First-principles data

formula, symmetry, system, experimental value, functional, remark, result
dimanganese boride, I4/mcm, -3% strain applied along the [100] axis, "unstrained Mn2B (I4/mcm): a = 5.148, c = 4.208 Å (diffraction); unstrained Mn2B (tetragonal, I4/mcm): density = 7.2 g/cm³ (298 K)", r2SCAN meta-GGA, -, lattice parameter c 4.109 Å; ρ_calc 7.904 g/cm³; average nearest-neighbor distance ⟨dNN⟩ 2.097 Å; shortest center-to-vertex distance in the B coordination polyhedron 2.054 Å; maximum first-shell B–neighbour separation r_max 2.146 Å; mean transverse strain ε_trans 0.913 %
Y4Ir3Au intermetallic, P4/mmm, +2% strain applied along the [100] axis, -, r2SCAN meta-GGA, -, lattice parameter c 14.21 Å; ρ_calc 11.27 g/cm³; average nearest-neighbor distance ⟨dNN⟩ 2.972 Å; shortest center-to-vertex distance in the Y coordination polyhedron 2.942 Å; maximum first-shell Y–neighbour separation r_max 3.465 Å; mean transverse strain ε_trans -0.828 %
TaS2, R-3m, +3.6% uniaxial strain along [11-20], "unstrained TaS2 (6R, R-3m): a = 3.335, c = 35.85 Å; unstrained TaS2 (trigonal): density = 7.16 g/cm³ (powder, x-ray diffraction)", r2SCAN+D3(BJ), -, lattice parameter c 35.64 Å; ρ_calc 6.803 g/cm³; average nearest-neighbor distance ⟨dNN⟩ 2.461 Å; shortest center-to-vertex distance in the S coordination polyhedron 2.461 Å; maximum first-shell S–neighbour separation r_max 2.480 Å; mean transverse strain ε_trans -0.712 %
FeCo5Li2 intermetallic, I4/mmm, -1.6% strain applied along the [100] axis, -, DFT (PBEsol), -, lattice parameter c 11.08 Å; ρ_calc 7.042 g/cm³; average nearest-neighbor distance ⟨dNN⟩ 2.385 Å; shortest center-to-vertex distance in the Fe coordination polyhedron 2.374 Å; maximum first-shell Fe–neighbour separation r_max 2.394 Å; mean transverse strain ε_trans 0.637 %
alpha-dipotassium ditelluride, -, pressurized to 0.5 GPa, "KTe (P-62m) at ambient pressure: a = 9.664, c = 6.478 Å (diffraction)", r2SCAN meta-GGA, "doubtful: differences from other cells or methods may come from unequal k-meshes, smearings or other settings", lattice parameter c 6.421 Å; ρ_calc 3.323 g/cm³; average nearest-neighbor distance ⟨dNN⟩ 3.178 Å
iridium tungsten oxide (IrWO4), I4_1md, +1.6% strain applied along the [100] axis, -, r2SCAN meta-GGA, -, lattice parameter c 6.247 Å; ρ_calc 10.79 g/cm³; average nearest-neighbor distance ⟨dNN⟩ 1.969 Å; shortest center-to-vertex distance in the Ir coordination polyhedron 2.020 Å; maximum first-shell Ir–neighbour separation r_max 2.084 Å; mean transverse strain ε_trans -0.328 %
SnGeSe2, R-3m, +2% uniaxial strain along [11-20], -, r2SCAN meta-GGA, -, lattice parameter c 40.18 Å; ρ_calc 5.837 g/cm³; average nearest-neighbor distance ⟨dNN⟩ 2.890 Å; shortest center-to-vertex distance in the Sn coordination polyhedron 2.973 Å; maximum first-shell Sn–neighbour separation r_max 2.993 Å; mean transverse strain ε_trans -0.546 %
SbNiF6, R-3, pressurized to 6 GPa, -, r2SCAN meta-GGA, doubtful: two programs disagree under PBEsol, lattice parameter c 14.04 Å
LuMn2Sn2 intermetallic, I4/mmm, -3% (100) biaxial strain, -, DFT (PBEsol), not the ground state, lattice parameter c 11.30 Å; ρ_calc 8.765 g/cm³; average nearest-neighbor distance ⟨dNN⟩ 2.699 Å; shortest center-to-vertex distance in the Sn coordination polyhedron 2.559 Å; maximum first-shell Sn–neighbour separation r_max 2.702 Å; strain component in the direction normal to (100) 4.255 %
barium strontium oxide (BaSrO2), P-6m2, +1% strain applied along the [11-20] axis, -, DFT (PBEsol), -, lattice parameter c 6.360 Å; ρ_calc 5.831 g/cm³; average nearest-neighbor distance ⟨dNN⟩ 2.603 Å; shortest center-to-vertex distance in the O coordination polyhedron 2.581 Å; maximum first-shell O–neighbour separation r_max 2.686 Å; mean transverse strain ε_trans -0.286 %
Mg3Y4Sn intermetallic, R-3m, -0.8% strain applied along the [11-20] axis, -, r2SCAN meta-GGA, -, lattice parameter c 26.18 Å; ρ_calc 4.242 g/cm³; average nearest-neighbor distance ⟨dNN⟩ 3.215 Å; shortest center-to-vertex distance in the Sn coordination polyhedron 3.240 Å; maximum first-shell Sn–neighbour separation r_max 3.264 Å; mean transverse strain ε_trans 0.225 %
Zr4GaSiC2, P-6m2, +1.2% biaxial strain in the (10-10) plane, -, r2SCAN meta-GGA, -, lattice parameter c 13.98 Å; ρ_calc 5.980 g/cm³; average nearest-neighbor distance ⟨dNN⟩ 2.457 Å; shortest center-to-vertex distance in the Zr coordination polyhedron 2.290 Å; maximum first-shell Zr–neighbour separation r_max 2.332 Å; strain component in the direction normal to (10-10) -0.713 %